Computed values

When K2PbSeTe [P21/m] is calculated with HSE, the calculated widest band gap in the vicinity of the Fermi level is 1.653 eV and the calculated E_LUMO − E_HOMO is 1.653 eV.

When a (11-20)-oriented Co2 Hf3 Ni1 Si3 surface [No. 156] (7.9 Å film) is calculated with BEEF-vdW, the calculated Eg is 0.00 eV.

We ran GGA-PBEsol on P substituting for Se (site 3 of 3) in In6GaTe4Se3 [Cm] (1 in 9) and found that its substitutional energy is 0.68 eV.

We ran HSE on a (11-20) surface slab of Hf2 N3 Y1 (about 10 Å thick (on the ordered crystal's own axes)) and found that its calculated Eg is 0.00 eV.

When Si1 Y2 Zn5 [No. 11] is calculated with LDA, the average DOS within approximately ±0.4 eV of the Fermi level is 0.368 states/eV per atom.

When neutral interstitial hafnium in Hf1 S2 Se2 Zr1 [No. 10] (24-atom cell) is calculated with r2SCAN+D3(BJ), the maximum host-atom displacement is 0.120 angstrom.

We ran OFR2 on a substitutional yttrium impurity at the scandium site (5-fold site) in Al1 Ru2 Sc8 [No. 8] (1 in 24) (remark: doubtful: it includes the strain energy of another functional's geometry) and found that its substitutional energy is 0.13 eV.

We ran PET-OMat-S (machine-learned potential) on a substitutional nickel impurity at the cobalt site in Co2 Ti2 Y1 [No. 139] (1 in 10) and found that its substitutional energy is -0.11 eV.

When a (010)-oriented Ca3 Cu4 Si2 surface [No. 12] (8.0 Å film) is calculated with HSE, the average DOS within approximately ±0.2 eV of the Fermi level is 0.405 states/eV per atom.

When a (100)-oriented Li2 O3 Sn1 surface [No. 36] (15.1 Å film) is calculated with PET-MAD-S 1.6 (machine-learned potential), the surface energy σ is 0.72 J/m².

We ran GGA-PBEsol on a (100) film of ScCoC2 (about 12 Å thick, with Ir for the outermost Co) and found that its average DOS within approximately ±0.2 eV of the Fermi level is 0.298 states/eV per atom.

When SrCaB4C4 [I422] is calculated with r2SCAN+rVV10, the electron band mass is 0.74 m_e.

We ran GGA-PBEsol on a (11-20)-oriented Ag1 Ge1 Sc1 surface [No. 187] (6.5 Å film) and found that its WF is 4.26 eV.

When a (0001)-oriented Bi2 N1 Ti6 surface [No. 164] (19.2 Å film) is calculated with HISS, the average DOS within approximately ±0.2 eV of the Fermi level is 0.640 states/eV per atom.

When a (11-20)-oriented C1 Hf2 Sb1 surface [No. 194] (8.4 Å film) is calculated with HSE, the WF is 4.07 eV.

When Br3 Cs1 Ni1 [No. 194] is calculated with HSE, the V/N is 32.3 Å³ per atom. Experimentally, it has a volume of 29.66 Å³/atom (100 K, diffraction).

We ran HSE on a substitutional bismuth impurity at the zirconium site (site 1 of 2) in S8 Sn1 Zr4 [No. 166] (1 in 8) and found that its average DOS within approximately ±0.4 eV of the Fermi level is 0.300 states/eV per atom.

When a (111)-oriented Br6 Rb2 W1 surface [No. 225] (17.9 Å film) is calculated with optB88-vdW, the WF is 4.41 eV.

When a (010)-oriented Mo3 Ta5 surface [No. 12] (8.0 Å film) is calculated with HISS, the average DOS within approximately ±0.2 eV of the Fermi level is 0.576 states/eV per atom.

We ran GGA-PBEsol on a (100)-oriented Co2 Ni3 Pt5 surface [No. 12] (4.1 Å film) and found that its surface energy σ is 2.56 J/m².

We ran PBEsol+DMFT on a (010)-oriented Al2 Cu1 Pt1 Ru2 surface [No. 65] (12.6 Å film) and found that its largest lasting magnetic moment of any d shell in the paramagnetic regime is 0.332 μB, its instantaneous d-shell moment (maximum over sites) is 1.522 μB and its effective mass enhancement is 1.285.

We ran optPBE-vdW on Gd1 Nb1 O4 [No. 15] and found that its calculated widest band gap in the vicinity of the Fermi level is 3.295 eV and its calculated E_LUMO − E_HOMO is 3.295 eV. In the lab, Gd1 Nb1 O4 (C2/c) shows a band gap of 4.93 eV (monoclinic fergusonite, powder, UV-vis diffuse reflectance).

When Hg6Cd2SeS3Te4 [Pm] is calculated with PET-OMat-S (machine-learned potential), the V/N is 32.1 Å³ per atom.

We ran HISS on a (11-20)-oriented La1 Ni2 Sc1 Si2 surface [No. 164] (6.2 Å film) and found that its average DOS within approximately ±0.2 eV of the Fermi level is 0.372 states/eV per atom.